## Hf1 Se1 (space group P6₃/mmc)
DFT-r2SCAN results
atomic volume: 19.2 A^3/atom

## Mo2 Nb1 W1 (space group P4/mmm)
PET-MAD-S 1.6 (machine-learned potential) results
atomic volume: 16.3 A^3/atom

## Hf1 O3 Pb1 (space group R3m), biaxially strained by -2.25% in the (0001) plane
WC results
atomic volume: 13.9 A^3/atom
measured: unstrained Hf1 O3 Pb1 (Pbam): volume = 14.10 Å³/atom (100 K, diffraction)

## As2 Bi1 Sb1 (space group R3m), +1% strain applied along the [11̄00] axis
HSE06+D3(BJ) results
atomic volume: 26.1 A^3/atom

## C1 In1 Ta1 Ti1 (space group P6₃mc)
WC results
atomic volume: 14.9 A^3/atom

## LiBa2NbO6 (space group Fm-3m)
r²SCAN+rVV10 results
atomic volume: 13.7 A^3/atom

## As1 Cr1 F6 (space group R3̄)
r²SCAN50 results
atomic volume: 13.5 A^3/atom

## Ti2Pt2SiGe (space group P-4m2)
DFT (LDA) results
atomic volume: 16.6 A^3/atom

## Cu1 Rh1 Sn1 Ti1 (space group F4̄3m)
vdW-DF2 results
atomic volume: 17.0 A^3/atom

## Mg1 Pd2 Zn1 (space group Cmmm)
TM results
atomic volume: 14.5 A^3/atom

## Hg3 Mg1 S5 Zn1 (space group R3m)
DFT-r2SCAN results
atomic volume: 24.0 A^3/atom

## Cs1 Ga1 Se2 (space group C2/c)
DFT-PBEsol results
atomic volume: 33.3 A^3/atom

## Cu6 Sc1 Y1 (space group P4/mmm)
optB88-vdW results
atomic volume: 15.4 A^3/atom

## As1 Cu1 Na2 (space group Cmcm)
B1WC results
atomic volume: 20.7 A^3/atom

## Bi1 Cu2 La1 O2 S2 (space group P4mm)
DFT-HSE06 results
atomic volume: 16.5 A^3/atom

## Mo6 Ti1 V1 (space group P4/mmm)
r²SCAN+SOC results
atomic volume: 15.3 A^3/atom

## BTeF (space group R3m)
rev-vdW-DF2 results
atomic volume: 20.1 A^3/atom

## beta-Y2Si2O7 (space group C2/m), +0.75% biaxial strain in the (100) plane
DFT-r2SCAN results
atomic volume: 13.1 A^3/atom
measured: unstrained Y2Si2O7 (C2/m): volume = 12.92 Å³/atom (280 K, diffraction)

## C4 Nb3 Zr1 (space group Pm3̄m)
PET-OMAD-S (machine-learned potential) results
atomic volume: 11.4 A^3/atom

## AlPt (space group P4/mmm)
HSEsol results
atomic volume: 14.1 A^3/atom

## Cr1 Ni5 (space group Cmmm)
PET-OMat-S (machine-learned potential) results
atomic volume: 10.9 A^3/atom

## S6 Se1 Sn4 Te1 (space group Cm)
HSE06+D3(BJ) results
atomic volume: 23.7 A^3/atom

## Ca2 F6 Sr1 (space group P3̄1m)
DFT-r2SCAN results
atomic volume: 16.8 A^3/atom

## Zn7Se4S2Te (space group Cm)
DFT-PBEsol results
atomic volume: 22.1 A^3/atom